Simulation summary

The (100) surface plane of monoclinic Ba2Ca5 intermetallic (space group C2/m) (13.1 Å thick film) was studied in PET-OMat-S (machine-learned potential), where its surface energy equals 0.3 J/m2.

Within LDA, the (110) surface of CrMnTe2 (space group P4/mmm) (5.7 Å film) is found to have a density of states within about 0.2 eV of the Fermi level of 0.653 states/eV per atom, a spin polarisation near the Fermi level of 17.39 % and a largest spin moment on one atom of 4.438 μB.

The (100) surface plane of orthorhombic TiNiSi (space group Pnma) (9.2 Å thick film) was studied in LDA (remark: doubtful: it includes the strain energy of another functional's geometry), where its surface energy equals 3.1 J/m2.

A sheet of BiSbSeTe2 was studied in r2SCAN+rVV10, where its ionization energy equals 5.4 eV.

A neutral Si-on-Ge antisite (site 2 of 2) in Ge2SiN4 (space group Cc) (28-atom cell, from the pure elements) was studied in PET-OMat-S (machine-learned potential), where its defect formation energy equals -2.3 eV.

Na8CdSb3 (space group P-6) (far pair) was studied in PBE (remark: doubtful: it includes the strain energy of another functional's geometry), where its interaction energy of the pair (negative for attraction) equals 0.000 eV.

A neutral S antisite on the Sn site (next to 3 Se and 3 Te) in trigonal ordered SnSSe0.5Te0.5 (space group P3m1) (-0.75% biaxial epitaxial strain on (0001) (ordered-phase indexing), 24-atom simulation cell) was studied in PBE+D3(BJ), where its mean outward shift of the defect site's first shell of neighbours equals -0.121 Å and its largest shift of a host atom equals 0.171 Å.

Bi substituting for Cd in CdSnS3 (space group R-3) (1 in 6) was studied in PBE, where its substitution energy equals 0.8 eV.

rhombohedral GeSb2SeTe3 (space group R3m) was studied in WC (remark: doubtful: it includes the strain energy of another functional's geometry), where its energy of formation equals -0.1 eV/atom.

Within SevenNet-0 (machine-learned potential), the (10-10) surface of GaF3 (space group R-3c) (5.7 Å film) is found to have a surface energy of 0.5 J/m2.

Within PBE+D3, an ultrathin sheet of tetragonal copper tin oxide CuSnO2 (space group P4mm) (2 monolayers) is found to have a cleavage energy of 0.5 J/m2.

Within LDA, the (100) surface plane of orthorhombic ordered ZnS0.6Se0.2Te0.2 (space group Imm2) (3.9 Å thick film) is found to have a calculated smallest direct gap of 1.785 eV.

Within LDA, the (11-20) surface of MoP (space group P-6m2) (4.8 Å film) is found to have a work function of 4.9 eV.

A sheet of AlCl3 (space group C2/m) (2 layers) was studied in r2SCAN+D3(BJ), where its mean distance to the nearest neighbour equals 2.322 Å, its height between the outermost atoms equals 8.509 Å and its mean spacing of the layers equals 5.856 Å.

Within r2SCAN+rVV10, the (100) surface of TaWMo (space group I4mm) (4.8 Å film) is found to have a surface energy of 4.1 J/m2.

monoclinic hafnium tin selenide HfSnSe4 (space group P2/m) was studied in r2SCAN+D3(BJ), where its volume equals 26 Å³/atom.

Within PET-OMat-S+D3(BJ) (machine-learned potential), rhombohedral ordered In0.8Al0.2As0.4Sb0.6 (space group R3m) is found to have an energy of formation of -0.1 eV/atom.

Within PBE, the (100) surface plane of orthorhombic molybdenum iron phosphide MoFeP (space group Pnma) (11.7 Å thick film) (remark: doubtful: it includes the strain energy of another functional's geometry) is found to have a surface energy of 3.0 J/m2.

Within PBEsol, the (111) surface plane of AuCu3-type LuPd3 (9.3 Å thick film) is found to have a calculated band gap of 0.0 eV. When bulk LuPd3 (Pm-3m) is measured, the band gap is 0 eV (a metal, no gap).

A Mg atom occupying an In lattice site in CuAu-ordered In0.5Ga0.5P (on 1 of 8 sublattice sites) was studied in PBE, where its lattice constant a equals 4.020 Å, its lattice constant c equals 5.776 Å, its mean distance from the doped site to its 4 nearest neighbours equals 2.509 Å and its change in volume per atom equals -0.561 %.

The (010) surface of GaAlAs2 (space group Cm) (4.0 Å film) was studied in PBEsol, where its ionization energy equals 5.7 eV.

A Cl atom occupying a S lattice site (site 1 of 3) in trigonal ordered MoS1.5Se0.5 (space group P-3m1) (on 1 of 18 sublattice sites) was studied in PBE+D3(BJ), where its substitution energy equals 1.1 eV.

hexagonal Fe6AsP2 (space group P-6) was studied in revPBE (remark: doubtful: it includes the strain energy of another functional's geometry), where its energy of formation equals -0.3 eV/atom.

Within r2SCAN, the (010) surface of GeSi2C2Sn (space group Cm) (6.9 Å film) is found to have a calculated band gap of 0.4 eV.